PBE run on hexagonal potassium phosphide (0001) (P6_3/mmc), 20.3 Å film finished: surface energy = 0.21 J m-2
PBEsol+U run on NiO (R-3m) finished: calculated largest E_g near the Fermi energy = 2.966 eV, calculated highest occupied to lowest unoccupied eigenvalue gap = 2.966 eV; vs experimental value: band gap = 4.0 eV (powder, O K-edge x-ray emission and absorption)
SevenNet-0 (machine-learned potential) run on orthorhombic AlHf2Zr (Pmm2) finished: average volume per atom = 21.0 Å3/atom
PBEsol run on orthorhombic hafnium titanate (110) (Pmc2_1), 7.1 Å film finished: surface energy = 0.48 J m-2